Computed values

## HfTiMo₂Si₄ (space group Pm)
PET-MAD-S 1.6 (machine-learned potential) results
remark: doubtful: it relaxed to a cell whose proportions differ from the given one's by over 8%
enthalpy of formation: -0.54 eV atom⁻¹

## BaYZn2Ge2 (space group P-3m1)
hybrid DFT (HSE06) results
theoretical band gap: 0.00 eV

## CuInSn (space group P4/nmm)
DFT-PBEsol results
remark: without LO-TO splitting
top zone-centre optical mode: 169 cm^-1

## Mg2ScPd2 (space group C2/m)
MACE-MPA-0 (machine-learned potential) results
lowest zone-center optical phonon frequency (negative if imaginary): 74.23 cm^-1

## TiPtPd₂ (space group P4/mmm)
PET-OMAD-S (machine-learned potential) results
remark: without LO-TO splitting
top zone-centre optical mode: 208 cm^-1

## BaAl₂O₄ (barium aluminate) (space group P6₃22), +5.4% shear deformation between [11̄00] and [0001]
DFT (r2SCAN) results
lowest zone-center optical phonon frequency (negative if imaginary): 49.75 cm^-1
average ε∞: 2.851
static refractive index n(0) averaged over directions: 1.689
experiment: unstrained BaAl2O4 (P63): refractive index = 1.683 (at 589 nm)

## Y₂CuPd (space group Fm3̄m)
HSEsol results
D(E) averaged from about 0.2 eV below to about 0.2 eV above EF: 0.592 states/eV per atom
Fermi-surface average of vF: 6.208 10⁵ m/s

## CaLaZnCu (space group P3m1)
DFT-PBEsol results
remark: without LO-TO splitting
top zone-centre optical mode: 308 cm^-1

## Mg3SSe2 (space group Immm)
DFT-PBEsol results
remark: without LO-TO splitting
top zone-centre optical mode: 261 cm^-1

## Mg2Zn2STe3 (space group Pmm2), +3% uniaxial strain along [100]
r2SCAN+D4 results
remark: without LO-TO splitting
top zone-centre optical mode: 345 cm^-1

## RbSc2Br7 (space group Cmmm)
MS0 results
remark: doubtful
directionally averaged hole effective mass (harmonic mean): 1.553 m_e

## Sc2GeSb2Te7 (space group P-3m1)
rVV10 results
remark: without LO-TO splitting
top zone-centre optical mode: 221 cm^-1

## Lu2N (space group R-3m)
HSEsol results
theoretical band gap: 0.00 eV

## RbNa₂As (space group R3̄m)
SevenNet-0 (machine-learned potential) results
remark: doubtful: it relaxed to a cell whose proportions differ from the given one's by over 8%
enthalpy of formation: -0.33 eV atom⁻¹

## Zn2PBr (space group I-42d)
PET-MAD-S 1.6 (machine-learned potential) results
enthalpy of formation: -0.63 eV atom⁻¹

## Cu₂HgGeS₂Se₂ (space group C2)
DFT (LDA) results
volume: 20.5 Å³/atom

## Ca₄Sn₆AlZn (space group P1)
HISS results
volume: 26.6 Å³/atom

## Cd₄HgS₄Te (space group Imm2), +2% isotropic strain within the (001) plane
hybrid DFT (HSE06) results
lowest zone-center optical phonon frequency (negative if imaginary): 31.26 cm^-1

## Na₃H₂At (space group I4/mmm), -2% isotropic strain within the (001) plane
DFT (r2SCAN) results
E_strained − E_unstrained: 3.086 meV atom⁻¹
half-trace of the in-plane stress tensor (compression negative): -1.234 GPa

## cadmium tin phosphide chalcopyrite, +3% shear deformation between [110] and [001]
r2SCAN+D3(BJ) results
theoretical band gap: 0.78 eV
experiment: unstrained CdSnP2 (I-42d): band gap = 1.16 eV (300 K, reflectance spectra)

## Sr3MgGe2 (space group Pn-3m)
DFT (r2SCAN) results
density: 3.512 g cm⁻³
avg. NN distance rNN: 3.214 Å
lattice parameter a: 7.423 Å
average distance between Mg and its 4 nearest neighbours: 3.214 Å
average distance between Sr and its 4 nearest neighbours: 3.214 Å

## SrPdP (space group P6̄m2)
DFT-PBEsol results
enthalpy of formation: -1.03 eV atom⁻¹

## V₂MoCr (space group F4̄3m), -1.5% isotropic strain within the (001) plane
DFT-PBEsol results
remark: without LO-TO splitting
top zone-centre optical mode: 326 cm^-1

## Al₂TeS (space group C2/m)
rev-vdW-DF2 results
volume: 26.8 Å³/atom

## V₈SiGe₃ (space group P422)
DFT (r2SCAN) results
density: 6.589 g cm⁻³
avg. NN distance rNN: 2.422 Å
lattice parameter a: 5.732 Å
c-axis length: 5.013 Å
⟨d⟩ from the V site to its 5 NNs: 2.496 Å

## YPd₂As₂ (space group P3̄m1)
DFT (r2SCAN) results
ρλ along the c-axis: 14.63 10⁻¹⁶ Ω m²

## ZrSiO₄ (zirconium silicate) (space group F4̄3m)
SevenNet-l3i5 (machine-learned potential) results
volume: 24.1 Å³/atom
experiment: ZrSiO4 (I41/amd): volume = 10.99 Å³/atom (diffraction)

## MgZn2WN4 (space group I-42m)
SOGGA11 results
theoretical band gap: 2.58 eV

## NaAgCdPbO₄ (space group I4̄)
hybrid DFT (HSE06) results
enthalpy of formation: -0.80 eV atom⁻¹

## wurtzite beryllium oxide (space group P6₃mc), uniaxial strain ε = +2% along [11̄00]
DFT-PBEsol results
theoretical lowest direct bandgap: 7.342 eV
experiment: unstrained BeO (P63mc): band gap = 10.6 eV

## Ag₂Sb (space group Fm3̄m), in the Rh₂Sb lattice
DFT (r2SCAN) results
D(E) averaged from about 0.2 eV below to about 0.2 eV above EF: 0.287 states/eV per atom
Fermi-surface average of vF: 11.76 10⁵ m/s

## CsZnTlF4 (space group I4mm)
HSE06+BSE results
binding energy Eb of the lowest-energy direct exciton: 0.948 eV
lowest bright exciton energy: 4.862 eV
refractive index at 589 nm including excitonic effects: 1.826